First-principles data

silver selenide (I4/mmm, No. 139) / GGA-PBEsol / volume: 20.7 Å³/atom; vs experiment: Ag2Se (P212121): volume = 19.80 Å³/atom (diffraction)
CrTaS4 (P-6m2, No. 187), (0001) in-plane biaxial strain of +1.5% / r²SCAN / density of states within about 0.2 eV of the Fermi level: 0.443 states/eV per atom
Ba3InCoO6 (R-3c) / r²SCAN / net moment: 0.00 μB/atom
beta-gallium selenide, (0001) in-plane biaxial strain of +2% / PBE+D3(BJ) / volume: 25.2 Å³/atom; vs experiment: unstrained GaSe (P63/mmc): volume = 24.13 Å³/atom (diffraction)
NaCu2NiF7 (C2/c, No. 15) / PBE+U / calculated gap between filled and empty bands at the mesh's k-points, which can be wider than the band gap (0 if under 0.1 eV): 0.63 eV
WSiC2 (P6_3mc, No. 186), (10-10) in-plane biaxial strain of -3.6% / GGA-PBEsol / calculated band gap: 0.00 eV
Ge2BiSbTe5 (R3m, No. 160) / rev-vdW-DF2 / volume: 31.3 Å³/atom
FeCoPdCu (Pmmm, No. 47), (001) in-plane biaxial strain of -3% / LAK / net moment: 1.32 μB/atom
Bi2Ga2SeTe2S3, free-standing 2D crystal / GGA-PBE (remark: doubtful) / ionization energy: 5.32 eV
Sn3Si2GeS12 (P2, No. 3), pressurized to 2.5 GPa / r²SCAN / static permittivity: 10.3
HfZr2CN2 (P3m1, No. 156) / rSCAN / density of states within about 0.2 eV of the Fermi level: 0.268 states/eV per atom
GeSiO4 (Cmmm), +2% biaxial strain in the (001) plane / GGA-PBEsol (remark: without LO-TO splitting) / top optical phonon: 841 cm-1
Hf3ZrO8 (P1, No. 1), applied [010]–[001] shear of +4.5% / GGA-PBEsol / mean electron mass: 1.39 m_e
Ca2TiSiO6 (P4/mmm, No. 123), uniaxial strain ε = -0.5% along [110] / GGA-PBEsol / volume: 10.3 Å³/atom; vs experiment: unstrained Ca2TiSiO6 (Fm-3m): volume = 10.17 Å³/atom (diffraction)
tetragonal BaNi2As2 (I4/mmm, No. 139) / SCAN / calculated band gap: 0.00 eV; vs experiment: band gap = 0 eV (metallic, no gap)
SnSi3C4 (P-43m, No. 215) / HSE06@PBE / calculated band gap: 2.48 eV